{"formula": "YScP", "sg": "I4/mmm", "xc": "r2SCAN meta-GGA", "volume per atom [Å^3/atom]": 21.0}
{"formula": "Br6 Pu1 Sc2", "sg": "C2/m, #12", "xc": "r2SCAN+rVV10", "volume per atom [Å^3/atom]": 28.1}
{"formula": "K1 Li1 O7 P2 Zn1", "sg": "Pmc2₁, #26", "xc": "r2SCAN meta-GGA", "volume per atom [Å^3/atom]": 13.4, "lab value": "volume 13.45 Å³/atom (diffraction)"}
{"formula": "As1 Cd2 Cs2 P1", "sg": "P4mm, #99", "xc": "r2SCAN+rVV10", "volume per atom [Å^3/atom]": 29.9}
{"formula": "FeBr₂·4H₂O", "sg": "P2₁/c, #14", "xc": "r2SCAN+U+rVV10", "volume per atom [Å^3/atom]": 11.4}
{"formula": "Hf1 Na2 Pb3 S6", "sg": "C2/m, #12", "xc": "r2SCAN meta-GGA", "volume per atom [Å^3/atom]": 23.9}
{"formula": "Mo1 Zn1", "sg": "I4/mmm, #139", "xc": "r2SCAN meta-GGA", "volume per atom [Å^3/atom]": 14.8}
{"formula": "La4 Sc1 Te5", "sg": "I4/mmm, #139", "xc": "r2SCAN+rVV10", "volume per atom [Å^3/atom]": 32.2}
{"formula": "Ga1 Rh2 Zn1", "sg": "P4/mmm, #123", "xc": "r2SCAN meta-GGA", "volume per atom [Å^3/atom]": 13.4}
{"formula": "Al8 Eu3 Th1", "sg": "R3m, #160", "xc": "r2SCAN meta-GGA", "volume per atom [Å^3/atom]": 21.5}
{"formula": "Al2 Fe1 Hf2 V1", "sg": "Amm2, #38", "xc": "r2SCAN meta-GGA", "volume per atom [Å^3/atom]": 16.3}
{"formula": "Au3 Mg5", "sg": "I4/mcm, #140", "xc": "r2SCAN meta-GGA", "volume per atom [Å^3/atom]": 19.3}
{"formula": "C₈H₉F₈N₄NiSb", "sg": "P4/nmm, #129", "xc": "r2SCAN+rVV10", "volume per atom [Å^3/atom]": 9.8}
{"formula": "Ag1 Li1 Te1", "sg": "F4̄3m, #216", "xc": "r2SCAN meta-GGA", "volume per atom [Å^3/atom]": 23.0}
{"formula": "Br6 Hg1 K1 Sb1", "sg": "P312, #149", "xc": "r2SCAN+rVV10", "volume per atom [Å^3/atom]": 34.7}
{"formula": "C₁₂H₁₇ClO₃", "sg": "P1̄, #2", "xc": "r2SCAN+rVV10", "volume per atom [Å^3/atom]": 8.4}